cubic InBr in No. 225 | vdW-DF3-opt1 | V/N 34.5 A^3/atom; vs experiment: InBr (Cmcm): volume = 32.67 Å³/atom (diffraction)